{"compound": "HfTiCr₂N₄", "space_group": "P2/m", "method": "r2SCAN meta-GGA", "remark": "doubtful", "calculated band gap [eV]": 0.0}
{"compound": "TiVSnS₆", "system": "2D slab", "method": "DFT (PBEsol)", "calculated band gap [eV]": 0.0}
{"compound": "YScAl2N4", "space_group": "P2/m", "system": "-1% biaxial strain in the (001) plane", "method": "GW (G0W0@PBE)", "calculated band gap [eV]": 1.4}
{"compound": "TiW3", "space_group": "P2/m", "system": "+1.5% uniaxial strain along [001], other dimensions held", "method": "DFT (PBEsol)", "calculated band gap [eV]": 0.0}
{"compound": "GeSi₃C₃Sn", "space_group": "P3m1", "method": "DFT (PBE)", "calculated band gap [eV]": 0.0}
{"compound": "MgCo₆Si₄Ge₂", "space_group": "P3m1", "system": "+2% biaxial strain parallel to (0001), zero out-of-plane strain", "method": "DFT (PBEsol)", "calculated band gap [eV]": 0.0}
{"compound": "Sn₂GeSiO₈", "space_group": "Pm", "system": "biaxially strained by -0.75% in the (001) plane", "method": "HSE06@PBE", "calculated band gap [eV]": 3.4}
{"compound": "Al3B5P8", "space_group": "P3m1", "method": "PBE+D3(BJ)", "calculated band gap [eV]": 0.0}
{"compound": "MgCdSi", "space_group": "I-4m2", "method": "DFT (PBE)", "calculated band gap [eV]": 0.0}
{"compound": "Zn₆SnPbO₂", "space_group": "Fm-3m", "method": "r2SCAN meta-GGA", "calculated band gap [eV]": 0.0}
{"compound": "cubic CdSe", "space_group": "F-43m", "expt.": "band gap 1.7 eV (zincblende, 300 K)", "method": "GW (G0W0@PBE)", "calculated band gap [eV]": 1.3}
{"compound": "Pb2SiSe4", "space_group": "P21/c", "system": "+1% uniaxial strain along [001]", "method": "r2SCAN meta-GGA", "calculated band gap [eV]": 2.1}
{"compound": "1T-SnSe₂", "expt.": "band gap 1.0 eV", "method": "GW (G0W0@PBE)", "calculated band gap [eV]": 0.8}
{"compound": "Zn₃SeTe₂", "space_group": "C222", "method": "HSE06@PBE", "calculated band gap [eV]": 1.1}
{"compound": "Ge2VSbTe5", "space_group": "P3m1", "system": "-0.75% biaxial strain in the (0001) plane", "method": "rev-vdW-DF2", "calculated band gap [eV]": 0.0}
{"compound": "PbZnSSe", "space_group": "P3m1", "method": "vdW-DF2", "calculated band gap [eV]": 0.3}
{"compound": "TeMoO₆", "space_group": "P4/mmm", "method": "r²SCAN+rVV10", "calculated band gap [eV]": 0.3}
{"compound": "α-cristobalite GeO2", "space_group": "P41212", "expt.": "GeO2 (rutile, P42/mnm): band gap 4.6 eV", "method": "HSE06@PBE", "calculated band gap [eV]": 5.1}
{"compound": "Ta₂AsP", "space_group": "Imm2", "system": "under uniaxial strain of +2.25% in the [100] direction", "method": "DFT-LDA", "calculated band gap [eV]": 0.0}
{"compound": "BaPbTi₂O₆", "space_group": "Amm2", "method": "HSE06 hybrid DFT", "calculated band gap [eV]": 3.9}
{"compound": "HfTi₂TaN₄", "space_group": "P3m1", "method": "DFT (PBE)", "calculated band gap [eV]": 0.0}
{"compound": "FeCoPtNi", "space_group": "Pmmm", "system": "+1.5% biaxial strain in the (001) plane, other dimensions held", "method": "rVV10", "calculated band gap [eV]": 0.0}
{"compound": "MgZnGe2O6", "space_group": "R3", "system": "+1.6% uniaxial strain along [0001]", "method": "DFT (PBEsol)", "calculated band gap [eV]": 2.9}
{"compound": "MgZnO₂", "space_group": "C2", "expt.": "Mg0.5Zn0.5O (alloy): band gap 4.5 eV (film, metastable solid solution)", "method": "HSE06@PBE", "calculated band gap [eV]": 3.7}
{"compound": "Hf₃TiO₈", "space_group": "I-42m", "method": "DFT (PBE)", "calculated band gap [eV]": 3.3}
{"compound": "Ge₂SSe", "space_group": "P4/nmm", "expt.": "Ge2SSe (alloy, Pnma): band gap 1.38 eV (polarised absorption and photoreflectance)", "method": "r²SCAN+rVV10", "calculated band gap [eV]": 0.7}
{"compound": "La₂Ni₂Ga₃Al", "space_group": "Amm2", "system": "biaxially strained by -3% in the (010) plane", "method": "DFT (PBEsol)", "calculated band gap [eV]": 0.0}
{"compound": "Pb₃La₃TlGa₂", "space_group": "P3", "method": "WC", "calculated band gap [eV]": 0.0}
{"compound": "ThO₂", "space_group": "Fm-3m", "system": "under +1.8% shear between [001] and [110]", "expt.": "unstrained ThO2 (fluorite (cubic), Fm-3m): band gap 5.4 eV (single crystal, spectroscopic ellipsometry)", "method": "r2SCAN meta-GGA", "calculated band gap [eV]": 4.9}
{"compound": "zinc-blende InAs", "space_group": "F-43m", "system": "under uniaxial strain of +2% in the [111] direction", "expt.": "unstrained InAs (sphalerite, F-43m): band gap 0.36 eV (at Γ)", "method": "DFT-LDA", "calculated band gap [eV]": 0.0}
{"compound": "SnSi₃C₂Ge₂", "space_group": "Pm", "system": "biaxially strained by +1.6% in the (010) plane", "method": "DFT (PBE)", "calculated band gap [eV]": 0.0}
{"compound": "WMo3S6Te2", "space_group": "Imm2", "system": "-1.5% biaxial strain in the (010) plane", "method": "r²SCAN+D3(BJ)", "calculated band gap [eV]": 0.4}